Calculated properties

[MACE-MPA-0 (machine-learned potential)] antiperovskite MgCo3C in Pm-3m: longitudinal speed of sound in a polycrystal = 6.426 km/s, transverse speed of sound in a polycrystal = 3.468 km/s, elastic Debye temperature = 522.6 K
[SevenNet-0 (machine-learned potential)] antiperovskite Cr₃GaN: longitudinal speed of sound in a polycrystal = 6.423 km/s, transverse speed of sound in a polycrystal = 2.700 km/s, elastic Debye temperature = 406.2 K
[PBE] L12 LaPd₃ in Pm3̄m, No. 221: longitudinal speed of sound in a polycrystal = 4.131 km/s, transverse speed of sound in a polycrystal = 2.152 km/s, elastic Debye temperature = 267.5 K
[GFN1-xTB (tight binding)] R8 Ge: longitudinal speed of sound in a polycrystal = 4.427 km/s, transverse speed of sound in a polycrystal = 2.522 km/s, elastic Debye temperature = 295.9 K; vs experiment: Ge (Fd-3m): longitudinal speed of sound 5.41 km/s, transverse speed of sound 3.1 km/s (293 K); Ge (phase not stated): Debye temperature 367 K (100 K, calorimetric)
[GFN1-xTB (tight binding)] Pb3 Sn1 Te4 in Pm3̄m, No. 221: longitudinal speed of sound in a polycrystal = 4.394 km/s, transverse speed of sound in a polycrystal = 2.465 km/s, elastic Debye temperature = 266.6 K
[LDA] rock-salt GeS in Fm-3m: longitudinal speed of sound in a polycrystal = 5.777 km/s, transverse speed of sound in a polycrystal = 3.541 km/s, elastic Debye temperature = 435.8 K
[EAM (force field)] Ni in Fm-3m: longitudinal speed of sound in a polycrystal = 5.739 km/s, transverse speed of sound in a polycrystal = 3.089 km/s, elastic Debye temperature = 463.1 K; vs experiment: longitudinal speed of sound 5630 m/s (from measured elastic properties), transverse speed of sound 3.15 km/s (298 K, isotropic average from elastic moduli), Debye temperature 375 K (fcc, mean value)
[PET-MAD-S 1.6 (machine-learned potential)] cubic Laves phase LaPt₂: longitudinal speed of sound in a polycrystal = 3.514 km/s, transverse speed of sound in a polycrystal = 1.639 km/s, elastic Debye temperature = 202.3 K; vs experiment: Debye temperature 236 K
[PET-MAD-S 1.6 (machine-learned potential)] fcc Re: longitudinal speed of sound in a polycrystal = 5.131 km/s, transverse speed of sound in a polycrystal = 3.027 km/s, elastic Debye temperature = 407.4 K; vs experiment: Re (P63/mmc): longitudinal speed of sound 5.36 km/s (298 K); Re (hcp, P63/mmc): transverse speed of sound 2930 m/s; Re (hexagonal): Debye temperature 430 K (approximate)
[PET-OMat-S (machine-learned potential)] Al1 Mn1 Ni1 Ta1 in F4̄3m, No. 216: longitudinal speed of sound in a polycrystal = 5.318 km/s, transverse speed of sound in a polycrystal = 2.600 km/s, elastic Debye temperature = 366.1 K
[MACE-MPA-0 (machine-learned potential)] ZnSc₂O₄ spinel: longitudinal speed of sound in a polycrystal = 7.691 km/s, transverse speed of sound in a polycrystal = 4.060 km/s, elastic Debye temperature = 586.2 K
[r²SCAN] bct Sn in I4/mmm, No. 139, optimized from an Immm cell: longitudinal speed of sound in a polycrystal = 3.016 km/s, transverse speed of sound in a polycrystal = 1.264 km/s, elastic Debye temperature = 141.5 K; vs experiment: Sn (I41/amd): transverse speed of sound 1670 m/s (298 K, rolled), Debye temperature 200 K (compiled low-temperature limit); Sn (white, I41/amd): longitudinal speed of sound 3.3 km/s (298 K)
[PET-OMAD-S (machine-learned potential)] antifluorite Mg2Sn in Fm-3m: longitudinal speed of sound in a polycrystal = 4.533 km/s, transverse speed of sound in a polycrystal = 2.455 km/s, elastic Debye temperature = 277.2 K; vs experiment: Debye temperature 340 K (from elastic constants, from measured elastic constants)
[r²SCAN] antiperovskite Fe₃GaC (remark: doubtful): longitudinal speed of sound in a polycrystal = 6.149 km/s, transverse speed of sound in a polycrystal = 3.264 km/s, elastic Debye temperature = 488.2 K
[MACE-MPA-0 (machine-learned potential)] Pt2 Th1 in Fd3̄m, No. 227: longitudinal speed of sound in a polycrystal = 3.622 km/s, transverse speed of sound in a polycrystal = 1.523 km/s, elastic Debye temperature = 189.0 K
[PET-OMAD-S (machine-learned potential)] L12 Pt₃Zn, in the unit cell of Pt₃Ag: longitudinal speed of sound in a polycrystal = 3.779 km/s, transverse speed of sound in a polycrystal = 1.765 km/s, elastic Debye temperature = 238.6 K
[PET-OMat-S (machine-learned potential)] Co2 Mo1 in Fd3̄m, No. 227, in the unit cell of NbCo₂: longitudinal speed of sound in a polycrystal = 5.853 km/s, transverse speed of sound in a polycrystal = 3.319 km/s, elastic Debye temperature = 471.6 K
[MACE-MPA-0 (machine-learned potential)] Al1 Pd1 Zn1 in F4̄3m, No. 216: longitudinal speed of sound in a polycrystal = 4.060 km/s, transverse speed of sound in a polycrystal = 1.348 km/s, elastic Debye temperature = 175.7 K
[PET-OMat-S (machine-learned potential)] rock-salt ScN in Fm3̄m, No. 225: longitudinal speed of sound in a polycrystal = 9.698 km/s, transverse speed of sound in a polycrystal = 5.993 km/s, elastic Debye temperature = 871.1 K; vs experiment: Debye temperature 721 K
[r2SCAN+rVV10] Hf3NbO8 in Pm-3m: longitudinal speed of sound in a polycrystal = 6.688 km/s, transverse speed of sound in a polycrystal = 3.489 km/s, elastic Debye temperature = 530.9 K
[PET-OMat-S (machine-learned potential)] L12 La₃In in Pm3̄m, No. 221: longitudinal speed of sound in a polycrystal = 2.924 km/s, transverse speed of sound in a polycrystal = 1.527 km/s, elastic Debye temperature = 159.1 K
[MACE-MPA-0 (machine-learned potential)] In3 La1 in Pm3̄m, No. 221: longitudinal speed of sound in a polycrystal = 3.496 km/s, transverse speed of sound in a polycrystal = 2.053 km/s, elastic Debye temperature = 224.3 K; vs experiment: Debye temperature 194 K (calorimetric, specific heat at 1.5-4.2 K)
[PBEsol] HgS in F-43m, on the lattice of HgSe: longitudinal speed of sound in a polycrystal = 2.821 km/s, transverse speed of sound in a polycrystal = 1.655 km/s, elastic Debye temperature = 177.9 K; vs experiment: unstrained HgS (cinnabar, P3121): longitudinal speed of sound 2.4 km/s, transverse speed of sound 1.27 km/s; unstrained HgS (phase not stated): Debye temperature 152 K (calorimetric, extrapolated to 0 K)
[MACE-MPA-0 (machine-learned potential)] Ca1 Li1 Zn2 in F4̄3m, No. 216: longitudinal speed of sound in a polycrystal = 3.508 km/s, transverse speed of sound in a polycrystal = 1.373 km/s, elastic Debye temperature = 174.0 K